Simulation summary

## SnSi3 (R3m), (11-20) surface, 6.1 Å film, hydrogen-capped
rVV10 results
electron affinity χ: 3.50 eV

## MgZnO2, (110) film, about 8 Å thick ({100} on the underlying cubic axes), with Be for the outermost Zn
PBEsol results
electron affinity χ: 3.04 eV

## CaYAsS (P4/mmm), (110) surface, 8.5 Å film
revPBE results
electron affinity χ: 3.41 eV

## SiGe (C2/c), (001) surface, 11.1 Å film, hydrogen-capped
HSE06@PBE results
electron affinity χ: 3.41 eV

## ordered Sn0.5Ge0.5O2(100) surface (Cmmm, No. 65), 12.9 Å thick film
PBE results
electron affinity χ: 7.12 eV

## ordered Al0.75Ga0.25Se, sheet
PBE results
remark: doubtful
electron affinity χ: 3.67 eV

## InSbSe3 (R3m, No. 160), sheet, 1-layer slab
LDA results
remark: doubtful
electron affinity χ: 5.21 eV

## α-quartz SiO2(0001) surface (P3221, No. 154), 7.4 Å thick film
HSE06@PBE results
electron affinity χ: 4.42 eV
experimental value: SiO2 (phase not stated): electron affinity = 0.9 eV

## zincblende ZnS(110) surface (F-43m, No. 216), 7.6 Å thick film
LDA results
electron affinity χ: 3.90 eV
experimental value: electron affinity = 3.8 eV ((110) face, photoemission ionisation energy minus band gap)

## AlN(10-10) surface, 10.8 Å thick film
LDA results
electron affinity χ: 2.98 eV
experimental value: AlN (wurtzite, P63mc): electron affinity = 1.9 eV (298 K)

## ordered In0.5Ga0.5S, sheet
HSE06 results
electron affinity χ: 4.09 eV

## wurtzite BP(11-20) surface (P63mc, No. 186), 4.7 Å thick film
HSEsol results
electron affinity χ: 5.36 eV

## YAlN2(11-20) surface (R3m, No. 160), 6.8 Å thick film
PBEsol results
electron affinity χ: 2.17 eV

## Pb2ZrTiO6(010) surface (Amm2, No. 38), 4.0 Å thick film
HSEsol results
electron affinity χ: 3.27 eV

## monoclinic Ga2O3(100) surface, 11.9 Å thick film
PBE0@PBE results
electron affinity χ: 4.05 eV
experimental value: electron affinity = 4 eV (single crystal, (100) face, photoemission spectroscopy)

## BiSbTe3 (C2/m, No. 12), sheet, 1-layer slab
HSE06@PBE results
electron affinity χ: 4.04 eV